First-principles data

Ba2ZrPbO6 (P4/mmm) / DFT-LDA / mean atomic volume 14.8 Å^3/atom
rhombohedral ZnGeN2 (R3m) / PBE+D3(BJ) / mean atomic volume 11.7 Å^3/atom [measured: ZnGeN2 (Pna21): volume 11.40 Å³/atom (diffraction)]
orthorhombic ZnMg5O6 (Cmmm) / PET-OMat-S (machine-learned potential) / mean atomic volume 9.7 Å^3/atom
ZnCuO2 (P4mm) / rev-vdW-DF2 / mean atomic volume 12.1 Å^3/atom
monoclinic Mo2W2Se3Te5 (Pm), +0.75% isotropic strain within the (001) plane / r2SCAN+D3(BJ) / mean atomic volume 24.2 Å^3/atom
rhombohedral Zr2Hf2C3N (R-3m), +1% isotropic strain within the (0001) plane / DFT (PBEsol) / mean atomic volume 12.5 Å^3/atom
tetragonal Hf2SrBaO6 (P4/mmm) / SevenNet-l3i5 (machine-learned potential) / mean atomic volume 14.5 Å^3/atom
trigonal InAsO4 (P3_121), +1.6% isotropic strain within the (0001) plane / CHGNet 0.3.0+D3(BJ) (machine-learned potential) / mean atomic volume 14.2 Å^3/atom
monoclinic WNbS4 (Cm), -2.4% isotropic strain within the (100) plane / GFN1-xTB (tight binding) / mean atomic volume 15.6 Å^3/atom
hexagonal InTe (P6_3/mmc) / PBE+D3(BJ) / mean atomic volume 35.4 Å^3/atom [measured: InTe (Fm-3m): volume 29.22 Å³/atom (diffraction)]
orthorhombic TiBaO3 (Amm2), ε_[010] = +3%, uniaxial / DFT (PBEsol) / mean atomic volume 13.2 Å^3/atom [measured: unstrained TiBaO3 (Amm2): volume 12.87 Å³/atom (diffraction)]
orthorhombic In3GaSb4 (Amm2) / rev-vdW-DF2 / mean atomic volume 35.1 Å^3/atom
monoclinic Ga3AsSb2 (Cm), chemically ordered, Imm2 / DFT (PBEsol) / mean atomic volume 26.6 Å^3/atom
TiTaWAl9 (Fmm2) / RPBE / mean atomic volume 15.7 Å^3/atom
orthorhombic Cd4S3Se (Pmm2), -0.8% isotropic strain within the (001) plane / DFT (PBEsol) / mean atomic volume 25.5 Å^3/atom
monoclinic Nb2W2GeSi7 (Pm) / DFT (PBE) / mean atomic volume 14.5 Å^3/atom
tetragonal MoWO6 (P4/n), ε_[100] = +2%, uniaxial / PET-OMat-S (machine-learned potential) / mean atomic volume 14.4 Å^3/atom
ω-Ta / DFT (PBEsol) / mean atomic volume 18.0 Å^3/atom [measured: Ta (P-421m): volume 18.44 Å³/atom (295 K, diffraction)]
AgAsO2 (P4mm), at 1.5 GPa / PET-OMAD-S (machine-learned potential) / mean atomic volume 12.5 Å^3/atom
beta-InSe, under 2 GPa pressure / MACE-MPA-0+D3(BJ) (machine-learned potential) / mean atomic volume 28.7 Å^3/atom
orthorhombic NiCoRuGe6 (Imm2) / r2SCAN meta-GGA / mean atomic volume 15.5 Å^3/atom
orthorhombic Re2S3Te (Imm2) / PBE+D3(BJ) / mean atomic volume 18.5 Å^3/atom
Zn2GeSiN4 (Pc) / DFT (PBE) / mean atomic volume 11.1 Å^3/atom
Mo3Re7 (P3m1), at 10 GPa / SevenNet-l3i5 (machine-learned potential) / mean atomic volume 15.0 Å^3/atom